Simulation summary

With r2SCAN0, we obtain for HfSnO4 (Pmmm) a computed E$_{g}$ (direct) of 5.003 eV.
Calculations on AuCdGaTe$_{3}$ (P1) with HSE06 yield an average volume per atom of 31.7 Å^3/atom.
Calculations on InN$_{6}$Sc$_{3}$Y$_{2}$ (P3m1) with PBEsol yield a C13 of 97.07 GPa, a C33 of 371.3 GPa, a C44 of 112.2 GPa, a Poisson's ratio from the Hill-averaged bulk and shear moduli of 0.233, a longitudinal acoustic velocity (polycrystalline average) of 7.893 km s⁻¹ and a v$_{t}$ (polycrystal) of 4.658 km s⁻¹.
Calculations on HfNbC2 (R-3m) (+3% biaxial strain in the (11-20) plane) with HSEsol yield a computed electronic band gap of 0.00 eV.
Calculations on Al$_{4}$CuRu (R-3m) with MS0 yield an average volume per atom of 16.2 Å^3/atom.
With PBEsol, we obtain for Pb$_{4}$Se$_{2}$SnTe$_{3}$ (R3m) (biaxially strained by -3% in the (0001) plane) a lowest zone-centre optic mode frequency (negative when imaginary) of 34.16 cm-1.
As measured, unstrained CaO (NaCl type, Fm-3m) has a smallest direct gap of 6.88 eV (single crystal, 2 K, direct gap at X point). With B3LYP, we obtain for CaO ([110], [001] shear strain component = +1.8%) a computed E$_{g}$ (direct) of 6.027 eV, a strain energy of 1.354 meV per atom and a τ of 1.437 GPa.
With r²SCAN, we obtain for As$_{4}$B$_{2}$In$_{5}$Sb$_{3}$ (R3m) a density of electronic states g(E) within roughly 0.4 eV on either side of the Fermi level of 0.083 states/eV per atom.
Calculations on CdHgS$_{4}$SnZn (Pm) with r²SCAN yield a Debye temperature derived from elastic moduli of 134.3 K.
With PBEsol, we obtain for CSi$_{3}$ (P-3m1) a density of electronic states g(E) within roughly 0.2 eV on either side of the Fermi level of 0.210 states/eV per atom.
Calculations on C$_{6}$K$_{2}$RuTi (Fm-3m) with PBEsol yield a lowest zone-centre optic mode frequency (negative when imaginary) of -152.0 cm-1.
With rMGGAC, we obtain for Ba$_{3}$BeN$_{2}$O (P4/mmm) a computed electronic band gap of 0.90 eV.
With PBEsol, we obtain for CaHfO$_{3}$ (C2/m) an average volume per atom of 13.9 Å^3/atom.
Calculations on Cd$_{7}$HgTe$_{8}$ (P3m1) with PBEsol yield a C13 of 27.61 GPa, a C33 of 70.49 GPa, a C44 of 11.43 GPa, a Poisson's ratio from the Hill-averaged bulk and shear moduli of 0.350, a longitudinal acoustic velocity (polycrystalline average) of 3.124 km s⁻¹ and a v$_{t}$ (polycrystal) of 1.499 km s⁻¹.
Calculations on Al4Ce2GeSiZn2 (Amm2) with HSE06 yield a net magnetic moment μ of 0.19 μB/atom.
With r²SCAN, we obtain for Mg$_{6}$SSe$_{2}$Te$_{3}$ (Pm) a unit cell dimension a of 7.532 Å, a unit-cell edge length b of 4.357 Å, a unit-cell parameter c of 10.63 Å, a mass density of 3.420 g cm⁻³, a nearest-neighbor distance averaged over all atoms of 2.594 Å and a β (conventional cell) of 90.54 °.
With r²SCAN, we obtain for Al$_{2}$N$_{3}$Sc (P3m1) (at 12 GPa) a ΔV/V of -5.734 %.
With AM05, we obtain for Sc3ZrO (Pm-3m) (on the lattice of Y3ZrO) a density of electronic states g(E) within roughly 0.2 eV on either side of the Fermi level of 1.886 states/eV per atom.
With PBEsol, we obtain for Ge$_{3}$Ni$_{2}$Sn (Pn-3m) a highest Γ-point phonon frequency of the simulation cell of 257.2 cm-1 and a formation energy referenced to the Fm-3m phases of NiSn$_{2}$ and NiGe$_{2}$ of 43.55 meV per atom.
When Cl2Hg3S2 (I213) is measured, the volume is 25.52 Å³/atom (diffraction). With HSE06, we obtain for corderoite (Cl$_{2}$Hg$_{3}$S$_{2}$) an average volume per atom of 27.1 Å^3/atom.
With mBEEF, we obtain for AgCaMgSi$_{2}$ (I-4m2) a computed electronic band gap of 0.00 eV.
As measured, ClKO2 (Cmcm) has a volume of 18.07 Å³/atom (293 K, diffraction). With PBEsol, we obtain for ClKO$_{2}$ (Cmcm) an average volume per atom of 17.8 Å^3/atom.
Calculations on Ga$_{3}$Pt$_{2}$Y (P6/mmm) with PET-MAD-S 1.6 (machine-learned potential) yield a lowest zone-centre optic mode frequency (negative when imaginary) of -63.00 cm-1.
Calculations on BaMg$_{3}$N$_{4}$Sn (Cm) with PBEsol yield a formation energy per atom of -0.65 eV atom⁻¹.
With optPBE-vdW, we obtain for Cd$_{2}$OS (P3m1) (at 2 GPa) (remark: without LO-TO splitting) a highest-frequency Γ mode without LO–TO splitting of 406 cm-1.
Calculations on BaMgSe$_{2}$ (R3m) with MS2 yield a computed E$_{g}$ (direct) of 2.345 eV.
With PBEsol, we obtain for CuTa$_{2}$Zr$_{2}$ (I4/mmm) a density of electronic states g(E) within roughly 0.2 eV on either side of the Fermi level of 1.163 states/eV per atom, a G$_{VRH}$ of 44.92 GPa, a VRH Young's modulus of 121.8 GPa, a C11 of 207.8 GPa, a C12 of 115.8 GPa and a C13 of 120.0 GPa.
Calculations on AlIr$_{2}$Mn (P4/mmm) with PET-OMat-S (machine-learned potential) yield an average volume per atom of 14.0 Å^3/atom.
Calculations on CaO$_{8}$Sn$_{3}$Sr (Cm) with r2SCAN+rVV10 yield an average volume per atom of 14.2 Å^3/atom.
Calculations on In2Ga2Sb3As (P3m1) (+3% biaxial strain in the (0001) plane, other dimensions held) with r²SCAN (remark: without LO-TO splitting) yield a highest-frequency Γ mode without LO–TO splitting of 207 cm-1.
Calculations on Si3CGe2 (I-4m2) (-3.6% uniaxial strain along [110], other dimensions held) with optPBE-vdW yield a density of electronic states g(E) within roughly 0.2 eV on either side of the Fermi level of 0.066 states/eV per atom, a strain energy of 12.01 meV per atom and a uniaxial stress σ (positive in tension) of -6.029 GPa.
Measurements on unstrained MgO3Si (R-3) find a highest zone-centre phonon of 802 cm⁻¹ (powder, 293 K, Raman spectroscopy). With rigid-ion Morse (force field), we obtain for high-pressure clinoenstatite (MgO$_{3}$Si) (C2/c) (biaxially strained by -2.25% in the (001) plane) (remark: doubtful: the cell's symmetry or starting geometry may have kept it from a lower structure; without LO-TO splitting) a highest-frequency Γ mode without LO–TO splitting of 946 cm-1.